Computed values

PBEsol run on sodium hydride (P63/mmc) (remark: without LO-TO splitting) finished: top zone-centre optical mode = 807 cm⁻¹ [observed: NaH (Fm-3m): highest zone-centre phonon 500.3 cm⁻¹ (powder, zone-centre TO phonon)]